Calculated properties

Calculations on Sm-substituted polar orthorhombic ZrO$_{2}$ with Sm on 12.5% of cation sites and 3.12% of the O sites vacant to compensate it (no applied stress, one SQS realization with cell contents Zr$_{28}$Sm$_{4}$O$_{62}$) with r2SCAN meta-GGA (remark: not checked against measurements; a more distorted form of the stress-free polar phase is lower) yield a lattice constant a of 5.316 Å, a lattice constant b of 5.128 Å and a lattice constant c of 5.189 Å.
With r2SCAN meta-GGA, we obtain for ZrAu$_{3}$ (space group #59) (b > c > a) a lattice constant a of 4.840 Å, a lattice constant b of 6.139 Å and a lattice constant c of 4.917 Å. Measurements on it find a = 4.802 Å (polycrystal, X-ray Rietveld refinement, on the paper's own axes).
With r2SCAN+rVV10, we obtain for Gd-substituted polar orthorhombic Hf$_{0.5}$Zr$_{0.5}$O$_{2}$ with Gd on 12.5% of cation sites and 3.12% of the O sites vacant to compensate it (no applied stress, one SQS realization with cell contents Hf$_{14}$Zr$_{14}$Gd$_{4}$O$_{62}$) (remark: not checked against measurements) a lattice constant a of 5.267 Å, a lattice constant b of 5.087 Å and a lattice constant c of 5.137 Å.
With DFT-LDA, we obtain for zinc blende Al0.67Sc0.33N with Lu on 2.08% of the cation sites (stress-free, one quasi-random Al31Sc16LuN48 cell) (remark: not checked against measurements) a lattice constant a of 4.510 Å.
Calculations on Ge-doped rutile TiO$_{2}$ (1 Ge replacing Ti in 8 formula units) (C2/m film in (110) orientation, epitaxial strain η = -2%, ideal rutile axes labeled so that a ≤ b) with r2SCAN+rVV10 (remark: not checked against measurements; for one orientation of the dopants) yield a lattice constant a of 4.549 Å, a lattice constant b of 4.549 Å, a lattice constant c of 2.886 Å, a volume per formula unit of 29.83 Å³ and a largest deviation of a cell angle from 90° of 2.1 degrees.
With HSE06 hybrid DFT, we obtain for wurtzite ZnO with Li on 8.33% of the cation sites and In on 8.33% of the cation sites (stress-free, one quasi-random Zn40Li4In4O48 cell) (remark: not checked against measurements) a lattice constant a of 3.279 Å and a lattice constant c of 5.209 Å.
With r2SCAN+rVV10, we obtain for a rutile cell of 8 TiO$_{2}$ formula units with substitution of 2 Al for Ti and 2 Cl for O (most stable of the configurations tested, unstressed, monoclinic Cm, axes as in ideal rutile with a ≤ b) (remark: not checked against measurements) a lattice constant a of 4.807 Å, a lattice constant b of 4.807 Å, a lattice constant c of 2.958 Å, a volume per formula unit of 33.82 Å³ and a largest deviation of a cell angle from 90° of 8.3 degrees.
Calculations on wurtzite AlN with Hf on 6.25% of the cation sites and compensating vacancies on 2.08% of the cation sites ((0001) film at -3% biaxial strain, one quasi-random Al44Hf3N48 cell) with DFT-LDA (remark: not checked against measurements) yield a lattice constant a of 3.029 Å and a lattice constant c of 5.063 Å.